Calculated properties

O-site N (site 1 of 3) in B-Ta₂O₅ (C2/c) (10% N) was studied in PBEsol, where its computed largest spacing between adjacent energy levels near the Fermi level equals 2.149 eV and its computed E_gap (HOMO-LUMO) equals 0.000 eV. Measurements on undoped Ta2O5 (phase not stated) find a band gap of 4.2 eV (300 K).
ordered In₀.₅Ga₀.₅S₀.₂₅Se₀.₇₅ (P3m1) was studied in PBE+D3, where its computed largest spacing between adjacent energy levels near the Fermi level equals 0.635 eV and its computed E_gap (HOMO-LUMO) equals 0.635 eV.
A neutral S-on-Se antisite defect in ordered ZnS₀.₅Se₀.₅ (R3m) (28-atom cell) was studied in LAK, where its computed largest spacing between adjacent energy levels near the Fermi level equals 2.625 eV and its computed E_gap (HOMO-LUMO) equals 2.625 eV.
Within r2SCAN+D3(BJ), ordered W₀.₅Mo₀.₅S₁.₇₅Se₀.₂₅ (P3m1) is found to have a computed largest spacing between adjacent energy levels near the Fermi level of 0.812 eV and a computed E_gap (HOMO-LUMO) of 0.812 eV.
Within AM05, SnSi₅Ge₆ (Pm) is found to have a computed largest spacing between adjacent energy levels near the Fermi level of 0.394 eV and a computed E_gap (HOMO-LUMO) of 0.394 eV.
In-site Sn (next to 4 P) in ordered In₀.₄Al₀.₆P₀.₈As₀.₂ (R3m) (1 in 8) was studied in r2SCAN, where its computed largest spacing between adjacent energy levels near the Fermi level equals 1.513 eV and its computed E_gap (HOMO-LUMO) equals 0.000 eV.
Within PBE, a neutral Li interstitial in TaSbO5 (Amm2) (28-atom cell) is found to have a computed largest spacing between adjacent energy levels near the Fermi level of 1.083 eV and a computed E_gap (HOMO-LUMO) of 0.000 eV.
A neutral interstitial H atom in ordered Hf₀.₂₅Ti₀.₇₅O₂ (Pm) (24-atom cell) was studied in LDA, where its computed largest spacing between adjacent energy levels near the Fermi level equals 3.402 eV and its computed E_gap (HOMO-LUMO) equals 0.000 eV.
The neutral O vacancy in α-NaAlO₂ (R3̄m) (under +1.2% of biaxial strain in the (0001) plane (on the ordered crystal's own axes), 28-atom cell) was studied in RPBE, where its computed largest spacing between adjacent energy levels near the Fermi level equals 2.943 eV and its computed E_gap (HOMO-LUMO) equals 2.943 eV.
Within PBEsol, In-site Cd (site 1 of 3) in In₃Ga₂AlN₆ (Cm) (1 in 9) (remark: doubtful: the moment doesn't fit the electron count, so bands are partly filled on this k-mesh) is found to have a computed largest spacing between adjacent energy levels near the Fermi level of 0.515 eV and a computed E_gap (HOMO-LUMO) of 0.000 eV.
Within r2SCAN, Na₂PbO₂ (P2₁2₁2₁) is found to have a computed largest spacing between adjacent energy levels near the Fermi level of 2.704 eV and a computed E_gap (HOMO-LUMO) of 2.704 eV.
ordered Mg₀.₅Cd₀.₅In₂O₄ (F4̄3m) was studied in WC, where its computed largest spacing between adjacent energy levels near the Fermi level equals 1.397 eV and its computed E_gap (HOMO-LUMO) equals 1.397 eV.
In2PAs (P-4m2) was studied in r2SCAN+D3(BJ), where its computed largest spacing between adjacent energy levels near the Fermi level equals 0.573 eV and its computed E_gap (HOMO-LUMO) equals 0.573 eV.
Within PBE, NaCl-type LiH is found to have a computed largest spacing between adjacent energy levels near the Fermi level of 2.970 eV and a computed E_gap (HOMO-LUMO) of 2.970 eV.
InGa₂N₃ (P6₃mc) was studied in HSE06@PBE, where its computed largest spacing between adjacent energy levels near the Fermi level equals 1.649 eV and its computed E_gap (HOMO-LUMO) equals 1.649 eV.
A neutral Zn-on-Si antisite defect in ilmenite-type ZnSiO₃ (R3̄) (40-atom cell) was studied in HSE06, where its computed largest spacing between adjacent energy levels near the Fermi level equals 4.138 eV, its computed E_gap (HOMO-LUMO) equals 0.988 eV, its total magnetic moment per cell equals 2 μB and its largest on-site spin moment equals 0.223 μB.
Al-site Mg in ordered In₀.₂₅Al₀.₇₅As (P4̄3m) (1 in 12) was studied in PBEsol+D3(BJ), where its computed largest spacing between adjacent energy levels near the Fermi level equals 1.177 eV and its computed E_gap (HOMO-LUMO) equals 0.000 eV.
Within HSEsol, the neutral B vacancy in AlBAs₂ (P4̄m2) (32-atom cell) is found to have a computed largest spacing between adjacent energy levels near the Fermi level of 0.984 eV and a computed E_gap (HOMO-LUMO) of 0.000 eV.
Within HSE03, Pb₂FeNbO₆ (Pmm2) (remark: not the ground state) is found to have a computed largest spacing between adjacent energy levels near the Fermi level of 1.237 eV, a computed E_gap (HOMO-LUMO) of 1.237 eV and a largest on-site spin moment of 4.231 μB. When PbFe0.5Nb0.5O3 (alloy, rhombohedral perovskite, R3) is measured, the ordered moment is 2.55 μB (polycrystal, for Fe, 4.2 K, neutron diffraction). When PbFe0.5Nb0.5O3 (perovskite, Cm) is measured, the band gap is 2.55 eV (powder, UV-Vis spectroscopy).
Ge substituting for Al (4-fold site) in MgAl2S4 (Pnma) (1 in 8) was studied in PBEsol+D3(BJ), where its computed largest spacing between adjacent energy levels near the Fermi level equals 1.728 eV and its computed E_gap (HOMO-LUMO) equals 0.000 eV. Experiment gives undoped MgAl2S4 (Pnma) a band gap of 4.33 eV (single crystal, 13 K, optical absorption).
InGa₃Al₂N₆ (P3m1) was studied in PBEsol, where its computed largest spacing between adjacent energy levels near the Fermi level equals 1.151 eV and its computed E_gap (HOMO-LUMO) equals 1.151 eV.
half-Heusler ScPtSb (F-43m) was studied in PBEsol, where its computed largest spacing between adjacent energy levels near the Fermi level equals 0.670 eV and its computed E_gap (HOMO-LUMO) equals 0.670 eV.
Pb₃ZrTi₂O₉ (Cmm2) was studied in r2SCANh, where its computed largest spacing between adjacent energy levels near the Fermi level equals 3.336 eV and its computed E_gap (HOMO-LUMO) equals 3.336 eV.
Within HSE06@PBE, a neutral N interstitial in SiGe2N4 (I-42d) (28-atom cell) is found to have a computed largest spacing between adjacent energy levels near the Fermi level of 1.611 eV, a computed E_gap (HOMO-LUMO) of 1.611 eV, a total magnetic moment per cell of 1 μB and a largest on-site spin moment of 0.174 μB.
Within HSE06@PBE, a two-dimensional (2D) nanosheet of BiSbSe₂Te is found to have a computed largest spacing between adjacent energy levels near the Fermi level of 1.382 eV and a computed E_gap (HOMO-LUMO) of 1.382 eV.
GeSi₂N₄ (R3m) was studied in GFN1-xTB (tight binding), where its computed largest spacing between adjacent energy levels near the Fermi level equals 2.733 eV and its computed E_gap (HOMO-LUMO) equals 2.733 eV.
A two-dimensional (2D) nanosheet of BiSb₃S₃Te₃ was studied in HSE06, where its computed largest spacing between adjacent energy levels near the Fermi level equals 1.134 eV and its computed E_gap (HOMO-LUMO) equals 1.134 eV.
Within mBJ, Sn-site Sb (site 1 of 2) in HfSn₂GeO₈ (Cmm2) (1 in 4) is found to have a computed largest spacing between adjacent energy levels near the Fermi level of 2.236 eV and a computed E_gap (HOMO-LUMO) of 0.000 eV.
Within HSEsol, ordered Mg₀.₅Cd₀.₅S (P4/mmm) is found to have a computed largest spacing between adjacent energy levels near the Fermi level of 1.084 eV and a computed E_gap (HOMO-LUMO) of 1.084 eV.
Sc-site Cd (site 1 of 2) in ordered ScTa₀.₅Nb₀.₅O₄ (P2) (1 in 4) was studied in PBEsol, where its computed largest spacing between adjacent energy levels near the Fermi level equals 3.536 eV and its computed E_gap (HOMO-LUMO) equals 0.000 eV.
Within HSE06@PBE, a neutral Al-on-In antisite (site 2 of 4) in In4AlPAs4 (Cm) (30-atom cell) is found to have a computed largest spacing between adjacent energy levels near the Fermi level of 0.841 eV and a computed E_gap (HOMO-LUMO) of 0.841 eV.
ordered CsI₀.₅Br₀.₅ (P4/mmm) was studied in HSE06, where its computed largest spacing between adjacent energy levels near the Fermi level equals 5.130 eV and its computed E_gap (HOMO-LUMO) equals 5.130 eV.